Compound  Space group  Case  Functional  Remark  Result  experimental value
In2GaAlSe6  Cm, No. 8  -  PBE  -  mean electron mass 0.14 electron masses  -
ZnAlPS  R3m, No. 160  -  PBEsol  -  mean electron mass 0.20 electron masses  -
TiNb2CN2  P-3m1, No. 164  -  PET-OMat-S (machine-learned potential)  without LO-TO splitting  top optical phonon 618 cm⁻¹  -
WTaTe4  -  2D sheet  LDA  -  density of states within about 0.2 eV of the Fermi level 0.261 states/eV per atom  -
Co3Pt2Mn2  I4/mmm, No. 139  -  PET-OMat-S (machine-learned potential)  -  bulk modulus 189 GPa  -
Ag3Cu3Al2  R-3m, No. 166  (0001)-plane biaxial strain: -2.4%  PBEsol  -  lattice constant a 4.200 Å; lattice constant c 21.61 Å; density 8.573 g/cm³; mean distance to the nearest neighbour 2.542 Å; shortest distance from Cu to its first shell of neighbours 2.498 Å; longest distance from Cu to its first shell of neighbours 3.194 Å  -
MgIn2HfO6  P-3m1, No. 164  +2.25% [11-20] uniaxial strain  r2SCAN  -  static permittivity 19.9  -
CuBeAs  P63/mmc  -  PET-MAD-S 1.6 (machine-learned potential)  -  energy of formation 0.22 eV per atom  -
CoAl  P213  -  PBE  without LO-TO splitting  top optical phonon 403 cm⁻¹  -
Ba2SrTi3O9  Amm2, No. 38  (001)-plane biaxial strain: -2.4%  PBEsol  -  theoretical band gap 2.01 eV  -
In2Pb  Fm-3m, No. 225  -  PBE  -  volume 33.8 Å³ per atom  -
ZrTi3O8  P2  +1.6% uniaxial strain along [001], other dimensions held  PBEsol  -  theoretical smallest direct gap 2.671 eV  -
wurtzite CuI  P63mc  +0.8% uniaxial strain along [0001]  PBE  -  volume 28.2 Å³ per atom  unstrained CuI (P63mc): volume = 28.51 Å³/atom (diffraction)
Hg-1223 (HgBa2Ca2Cu3O8)  -  (001)-plane biaxial strain: +1%  PBE  -  energy relative to the unstrained cell 2.213 meV/atom; mean in-plane stress, positive in tension 2.483 GPa  -
GaAl2PAs2  I-4m2, No. 119  -  GFN1-xTB (tight binding)  -  volume 22.2 Å³ per atom  -
BST50 (BaSrTi2O6)  P4mm, No. 99  -  WC  doubtful  hole mass (harmonic mean over directions) 1.143 m_e  -
Pb2ZrHfO6  P4/mmm, No. 123  constrained to the Pb2ZrTiO6 lattice  PBEsol  -  hole mass (harmonic mean over directions) 0.428 m_e  -
TaNbC2  R-3m  on the lattice of HfNbC2  LDA  -  density of states within about 0.2 eV of the Fermi level 0.361 states/eV per atom; mean Fermi velocity 7.047 10⁵ m/s  -
KYCd2Cl8  Cm, No. 8  -  PET-OMAD-S+D3(BJ) (machine-learned potential)  without LO-TO splitting  top optical phonon 315 cm⁻¹  -
3C-silicon carbide  F-43m, No. 216  +0.75% [110] uniaxial strain  r2SCAN  doubtful: the result may have an error that comes from the set-up or the analysis  mean electron mass 0.30 electron masses  unstrained SiC (zincblende, F-43m): electron mass = 0.31 m_e
rocksalt tin(II) telluride  -  (001)-plane biaxial strain: +1.5%  SevenNet-0 (machine-learned potential)  -  volume 33.8 Å³ per atom  unstrained SnTe (Fm-3m): volume = 31.11 Å³/atom (diffraction)
CdCu2O3  Cm, No. 8  -  PBE  -  mean distance from the Cu site to its 4 nearest neighbours 1.989 Å  -
cubic BAs  F-43m  +2.25% shear strain between [001] and [110]  PBEsol  -  lowest optical phonon at the zone centre (negative if imaginary) 681.2 cm⁻¹; mean electronic relative permittivity 9.891; long-wavelength refractive index (mean over directions) 3.145  unstrained BAs (zincblende, F-43m): refractive index = 3.29 (298 K)
Ti6GaAs  P-6m2, No. 187  (0001)-plane biaxial strain: -1%  PBEsol  -  density of states within about 0.2 eV of the Fermi level 0.899 states/eV per atom; energy relative to the unstrained cell 3.275 meV/atom; mean in-plane stress, positive in tension -2.667 GPa  -
ordered Hg0.5Zn0.5S  Cm, No. 8  +1.5% biaxial (010) strain at constant perpendicular cell length  r2SCAN  -  theoretical band gap 0.76 eV  -
Cu2ZnTiS4  I-42m, No. 121  -  PBEsol  -  shear modulus (Hill average) 19.80 GPa; Young's modulus (Hill average) 55.29 GPa; elastic constant C11 107.9 GPa; elastic constant C12 85.51 GPa; elastic constant C13 76.58 GPa  -
Hf2ZrAl  Pmm2, No. 25  (010)-plane biaxial strain: -1.6%  r2SCAN  -  density of states within about 0.2 eV of the Fermi level 0.800 states/eV per atom; mean Fermi velocity 2.758 10⁵ m/s  -
LaSm3Cr4O12  Pm, No. 6  -  PBE+U  -  lattice constant a 5.446 Å; lattice constant b 7.782 Å; lattice constant c 5.620 Å; β of the conventional cell 90.00 °  -
Na2Ni2Zn4O7  P4_2/mnm, No. 136  -  r2SCAN  -  theoretical gap between filled and empty bands at the mesh's k-points, which can be wider than the band gap (0 if under 0.1 eV) 0.58 eV  -
germanium monoselenide (GeSe)  Ibam, No. 72  -  rev-vdW-DF2  -  density 5.171 g/cm³; mean distance to the nearest neighbour 2.578 Å; lattice constant a 8.759 Å; lattice constant b 11.56 Å; lattice constant c 3.846 Å; shortest distance from Ge to another atom 2.578 Å  GeSe (orthorhombic, Pnma): density = 5.52 g/cm³
wurtzite HgS  P63mc  -  r2SCAN  -  melting point 801.8 K  HgS (phase not stated): melting point = 850 °C
WC-type NbN  P-6m2  -  PBE+rVV10L  -  volume 10.9 Å³ per atom  volume = 10.44 Å³/atom (diffraction)